GGA-PBE predicts that Sn substituting for P in cristobalite-type BPO4 [I-4] (1 in 5) has a total spin moment per cell of 1 μB and a largest local magnetic moment (spin contribution) of 0.135 μB.
LAK predicts that TiMo3C2N2 [P-3m1] (remark: doubtful: it includes the strain energy of another functional's geometry) has a heat of formation of -0.4 eV atom⁻¹.
optB88-vdW gives the (112̄0) facet of BaHfN₂ [No. 160] (9.1-Å-thick slab) an ionization potential (IP) of 2.4 eV.
r2SCAN+D3(BJ) gives a neutral native Nb interstitial in MoNbSe₄ [No. 187] (24-atom host supercell) a greatest distance moved by any host atom of 0.186 Å.
In the lab, LiNbO3 (R3c) shows an electron affinity of 1.5 eV. GGA-PBEsol gives the (112̄0) facet of ferroelectric LiNbO₃ (5.1-Å-thick slab) a CBM depth below vacuum of 2.8 eV.
GGA-PBEsol gives the (010) facet of ordered Ga₀.₅Al₀.₅N [No. 26] (11.0-Å-thick slab) a CBM depth below vacuum of 3.7 eV.
DFT-LDA gives the (111) facet of C [No. 227] (H-terminated 12.3 Å slab) a CBM depth below vacuum of 1.0 eV.
DFT-LDA gives the (112̄0) facet of alpha-Ti (5.8-Å-thick slab) (remark: doubtful) a density of electronic states g(E) within roughly 0.2 eV on either side of the Fermi level of 1.259 states/eV per atom.
DFT-LDA predicts that the (110) surface of GeSiO4 [C2221] (15.2 Å film) (remark: doubtful: it includes the strain energy of another functional's geometry) has an E_surf of 0.9 J m-2.
DFT-LDA predicts that the (110) facet of C1b MnPtSb (4.4-Å-thick slab) has an E_surf of 1.4 J m-2.
SevenNet-l3i5 (machine-learned potential) predicts that the (11-20) surface of PbSnTe2 [R-3m] (9.2 Å film) has an E_surf of 0.2 J m-2.
PBEsol+D3(BJ) gives a freestanding sheet of CdCl₂ [No. 115] (1 monolayer) an ionization potential (IP) of 7.7 eV.
PET-OMat-S (machine-learned potential) gives the (11-20) surface of BeZn3S3Se [P3m1] (9.4 Å film) an E_surf of 0.2 J m-2.
PET-OMAD-S+D3(BJ) (machine-learned potential) gives a sheet of CdI2-type MgBr2 [P-3m1] (1 layer) a heat of formation of -1.7 eV atom⁻¹.
GGA-PBEsol predicts that Al₂AsInP₂ [No. 156] (remark: doubtful) has an ε_s of 12.
HSE gives the (112̄0) facet of BaBrCuO₂Sr [No. 160] (8.2-Å-thick slab) a computed E_gap of 2.9 eV.
LAK predicts that the (110) facet of ordered Sr₀.₅Ca₀.₅Te [No. 123] (16.2-Å-thick slab) has a CBM depth below vacuum of 2.5 eV.
Experimentally, P2SrZn2 (P-3m1) has an optical gap of 1.7 eV (an indirect gap, at an unstated temperature, from a diffuse-reflectance Tauc plot, on a powder). HSE gives P₂SrZn₂ [No. 164] a computed largest E_g near the Fermi energy of 1.452 eV and a computed gap between the highest occupied and lowest unoccupied levels of 1.452 eV.
HSEsol gives Cl₂ILi₃ [No. 139] a computed min. direct gap of 5.860 eV.
GGA-PBEsol predicts that a (311)-oriented film of Rh (~11 Å thick, outermost Rh replaced by Ru) has a work function of 4.8 eV.
GGA-PBEsol predicts that the (111) facet of Fe [No. 225] (9.8-Å-thick slab) (remark: doubtful) has a net magnetization of 0.3 μ_B/atom.
AM05 gives ordered TiGa₀.₂₅Al₀.₇₅ [No. 47] a density of electronic states g(E) within roughly 0.4 eV on either side of the Fermi level of 0.874 states/eV per atom.
GGA-PBE predicts that Sc2In2Al3GaO12 [R3] has a volume of 11 Å³ per atom.
WC predicts that a freestanding sheet of ordered BiTa₀.₅Nb₀.₅Se₄ has a computed E_gap of 0.0 eV.
GGA-PBE predicts that the (100) facet of Cs₂I₆Pd [No. 139] (4.6-Å-thick slab) has a computed E_gap of 0.9 eV.
DFT-LDA predicts that the (110) facet of CoNiSi₄ [No. 141] (5.7-Å-thick slab) has a density of electronic states g(E) within roughly 0.2 eV on either side of the Fermi level of 0.581 states/eV per atom.
As measured, the (110) surface of GaP (F-43m) has a surface energy of 1.9 J/m² (zinc-blende, (110) face). GGA-PBE gives the (110) facet of zinc-blende GaP [No. 216] (7.8-Å-thick slab) an E_surf of 0.7 J m-2.
r2SCAN+D3(BJ) gives a freestanding sheet of ordered WSe₁.₅S₀.₅ [No. 8] (2L) a computed min. direct gap of 1.402 eV.
GGA-PBEsol gives the (0001) surface of TaNb2Ru9 [P-3m1] (6.7 Å film) a work function of 4.8 eV.
GGA-PBEsol predicts that a neutral Se vacancy in a sheet of Zr3S4Se2 (27-atom cell, from the pure elements) (remark: doubtful) has a formation enthalpy of 2.5 eV.
GGA-PBEsol predicts that the (112̄0) facet of CaO₂TeTi [No. 156] (7.3-Å-thick slab) has an ionization potential (IP) of 4.2 eV.
HSEsol predicts that a sheet of SnBiSbTe4 [R3m] (1 layer) (remark: doubtful) has an ionization potential (IP) of 5.3 eV.